At the LDA level, SnSi11 (space group P3m1, trigonal) (remark: doubtful) shows an electronic DOS in a window of about ±0.4 eV centered on the Fermi energy of 0.065 states/eV per atom.
At the MACE-MPA-0 (machine-learned potential) level, KBiO2 (space group R-3m, rhombohedral) shows a c44 of 26.96 GPa, a Poisson's ratio (Voigt–Reuss–Hill average) of 0.281, a polycrystalline longitudinal sound velocity of 4.199 km s⁻¹, a v_t (polycrystal) of 2.316 km s⁻¹ and a Debye temperature from elastic wave velocities of 292.0 K.
At the PET-OMat-S (machine-learned potential) level, TaN (space group P-6m2, hexagonal) (in the VN lattice) shows a c44 of 472.2 GPa.
According to LDA, NbWAl10 (space group P312, trigonal) ((0001) plane strained biaxially by +1.5%, remaining dimensions unchanged) has a calculated E_gap of 0.00 eV.
According to PET-MAD-S 1.6 (machine-learned potential), YSc2In2N5 (space group R3m, rhombohedral) has a K_0 of 181 GPa.
According to PBEsol, TaW2Mo (space group P2/m, monoclinic) (uniaxial strain ∥ [010]: -1%) has a unit-cell edge length a of 2.766 Å, a lattice constant b of 4.442 Å, a lattice parameter c of 5.261 Å, a crystal density of 16.82 g/cc, an average nearest-neighbour interatomic distance of 2.727 Å and a shortest bond length from Mo to its first coordination sphere of 2.722 Å.
According to HSE06@PBE, Ca3CdO4 (space group P4/mmm, tetragonal) has a calculated direct band gap of 3.722 eV.
Measurements on LiMgPdSn (F-43m) find a volume of 16.54 Å³/atom (diffraction). At the MACE-MPA-0 (machine-learned potential) level, LiMgPdSn (space group F-43m) shows a mean atomic volume of 17.2 Å^3/atom.
According to r2SCAN, Y3Pd4 (space group R-3) (+1.5% uniaxial strain along [0001]) has a unit-cell edge length a of 13.14 Å, a lattice parameter c of 5.819 Å, a crystal density of 7.929 g/cc, an average nearest-neighbour interatomic distance of 2.852 Å, a shortest bond length from Y to its first coordination sphere of 2.845 Å and a distance from yttrium to the furthest atom in its first coordination sphere of 3.471 Å.
At the MACE-MPA-0 (machine-learned potential) level, Li4CaZnSn2 (space group R-3m, rhombohedral) shows a K_0 of 27 GPa.
At the PBEsol level, SnSi2 (space group I4/mmm) shows a ΔH_f of 0.30 eV/atom.
According to GFN1-xTB (tight binding), Co3NiSi8 (space group I4/mmm, tetragonal) (uniaxial strain ∥ [110]: +0.75%) has a strain energy of 0.256 meV atom⁻¹ and an applied uniaxial stress (σ > 0 for tension) of 0.804 GPa.
Measurements on RbI (NaCl structure, Fm-3m) at ambient pressure find a melting point of 913 K. According to r2SCAN, rock-salt RbI (space group Fm-3m) (at 1.5 GPa) has a melting temperature of 1057 K.
At the MACE-MPA-0 (machine-learned potential) level, KNiS6I (space group P312, trigonal) (remark: doubtful: it relaxed to a cell whose proportions differ from the given one's by over 8%) shows a ΔH_f of 0.05 eV/atom.
According to PBEsol, Al2Zr2O7 (space group C2/m, monoclinic) (at 4 GPa) has a mean atomic volume of 11.8 Å^3/atom.
At the r2SCAN level, Cs2SnBr3I3 (space group R3m, rhombohedral) shows a crystal density of 4.407 g/cc, an average nearest-neighbour interatomic distance of 3.023 Å, a unit-cell edge length a of 8.169 Å, a lattice parameter c of 19.66 Å and a mean Sn-site bond distance (CN = 6) of 2.757 Å.